Simulation summary

According to MACE-MPA-0 (machine-learned potential), InGa3O6 (space group Cm) (remark: without LO-TO splitting) has a highest zone-center phonon frequency of 703 cm⁻¹.

At the r²SCAN level, AlCd2 (space group I4/mmm) (in the AlAu2 lattice) (remark: without LO-TO splitting) shows a highest zone-center phonon frequency of 269 cm⁻¹.

At the GGA-PBE level, C15 Au2Na (remark: without LO-TO splitting) shows a highest zone-center phonon frequency of 192 cm⁻¹.

At the r²SCAN level, a sheet of MoTe2 (+4.8% uniaxial strain along a shortest lattice vector) (remark: without LO-TO splitting) shows a highest zone-center phonon frequency of 289 cm⁻¹.

According to DFT-LDA, InTe (space group I4/mcm) (+1% isotropic strain within the (001) plane) (remark: without LO-TO splitting) has a highest zone-center phonon frequency of 189 cm⁻¹.

At the PET-OMat-S (machine-learned potential) level, BaZn2P2 (space group P-3m1) (remark: without LO-TO splitting) shows a highest zone-center phonon frequency of 284 cm⁻¹.

At the PET-OMAD-S (machine-learned potential) level, Sn5STe4 (space group I4/mmm) (remark: without LO-TO splitting) shows a highest zone-center phonon frequency of 161 cm⁻¹.

At the GGA-PBEsol level, BaHfZn2 (space group P4/mmm) (+1% [110] uniaxial strain) (remark: without LO-TO splitting) shows a highest zone-center phonon frequency of 153 cm⁻¹.

According to MACE-MPA-0 (machine-learned potential), Pd4Ag5Sn3 (space group P3m1) (remark: without LO-TO splitting) has a highest zone-center phonon frequency of 153 cm⁻¹.

According to GGA-PBE, Sc5N4P (space group R-3m) (remark: without LO-TO splitting) has a highest zone-center phonon frequency of 589 cm⁻¹.

According to DFT-LDA, BC8 Si (-1.5% isotropic strain within the (001) plane) (remark: without LO-TO splitting) has a highest zone-center phonon frequency of 481 cm⁻¹. When unstrained Si (Fd-3m) is measured, the highest zone-centre phonon is 520 cm⁻¹ (Raman scattering).

According to EAM (force field), Co3Pt3Fe2 (space group R3m) (remark: without LO-TO splitting) has a highest zone-center phonon frequency of 285 cm⁻¹.

According to PET-OMAD-S (machine-learned potential), TiHfCN (space group P4/mmm) (remark: without LO-TO splitting) has a highest zone-center phonon frequency of 628 cm⁻¹.

At the SevenNet-0+D3(BJ) (machine-learned potential) level, HfGeO4 (space group I-4m2) (under an applied pressure of 6 GPa) (remark: without LO-TO splitting) shows a highest zone-center phonon frequency of 750 cm⁻¹.

At the GFN1-xTB (tight binding) level, Si2CGe (space group P3m1) (-3.6% [0001] uniaxial strain) (remark: without LO-TO splitting) shows a highest zone-center phonon frequency of 708 cm⁻¹.

At the GGA-PBEsol level, wurtzite BeO (space group P63mc) (+3% [0001] uniaxial strain) (remark: without LO-TO splitting) shows a highest zone-center phonon frequency of 858 cm⁻¹. Experiment gives unstrained BeO (bromellite, P63mc) a highest zone-centre phonon of 1097 cm⁻¹ (Raman).

According to DFT-LDA, Si2N2O (space group Cmc21) (-2.4% [100] uniaxial strain) (remark: without LO-TO splitting) has a highest zone-center phonon frequency of 1107 cm⁻¹.

At the GGA-PBEsol level, a sheet of PtSe2 (-0.5% in-plane uniaxial strain perpendicular to the shortest lattice vector) (remark: without LO-TO splitting) shows a highest zone-center phonon frequency of 230 cm⁻¹.

At the GGA-PBE level, RuNi (space group P4/mmm) (remark: without LO-TO splitting) shows a highest zone-center phonon frequency of 228 cm⁻¹.

According to PET-OMat-S (machine-learned potential), Y2Ni2BiSb (space group R3m) (remark: without LO-TO splitting) has a highest zone-center phonon frequency of 191 cm⁻¹.

At the SevenNet-0 (machine-learned potential) level, Mn3PtNi2Sb3 (space group P3m1) (remark: without LO-TO splitting) shows a highest zone-center phonon frequency of 197 cm⁻¹.

At the GGA-PBEsol level, PbZrO3 (space group P4mm) (-2% isotropic strain within the (001) plane) (remark: without LO-TO splitting) shows a highest zone-center phonon frequency of 585 cm⁻¹.

According to PET-MAD-S 1.6 (machine-learned potential), MgGeSi2N4 (space group I-4) (remark: without LO-TO splitting) has a highest zone-center phonon frequency of 912 cm⁻¹.

At the PBE+D3(BJ) level, In2SeS (space group P63mc) (remark: without LO-TO splitting) shows a highest zone-center phonon frequency of 270 cm⁻¹.

According to PW91, ZrW2 (space group Fd-3m) (-1.2% isotropic strain within the (001) plane) (remark: without LO-TO splitting) has a highest zone-center phonon frequency of 262 cm⁻¹.

At the SevenNet-0 (machine-learned potential) level, CoNi7Ge4Si4 (space group Pm) (remark: without LO-TO splitting) shows a highest zone-center phonon frequency of 359 cm⁻¹.

At the GGA-PBEsol level, TaScS2 (space group P-6m2) (remark: without LO-TO splitting) shows a highest zone-center phonon frequency of 427 cm⁻¹.

At the PET-OMAD-S (machine-learned potential) level, Mg6LuHf (space group P-6m2) (remark: without LO-TO splitting) shows a highest zone-center phonon frequency of 262 cm⁻¹.

According to GGA-PBE, AlCu (space group Pmmn) (+1.2% isotropic strain within the (010) plane) (remark: without LO-TO splitting) has a highest zone-center phonon frequency of 324 cm⁻¹.

According to MACE-MPA-0+D3(BJ) (machine-learned potential), Bi4Se3Te3 (space group Pm) (remark: without LO-TO splitting) has a highest zone-center phonon frequency of 174 cm⁻¹. When Bi2Se1.5Te1.5 (alloy, rhombohedral tetradymite, mixed Se/Te outer layers, R-3m) is measured, the highest zone-centre phonon is 160.6 cm⁻¹ (Raman spectroscopy).

According to GGA-PBE, rutile SnO2 (+1% isotropic strain within the (001) plane) (remark: without LO-TO splitting) has a highest zone-center phonon frequency of 666 cm⁻¹. Experimentally, unstrained SnO2 (rutile, P42/mnm) has a highest zone-centre phonon of 782 cm⁻¹ (single crystal, B2g).

According to GGA-PBEsol, WMoN2 (space group P3m1) (remark: without LO-TO splitting) has a highest zone-center phonon frequency of 739 cm⁻¹.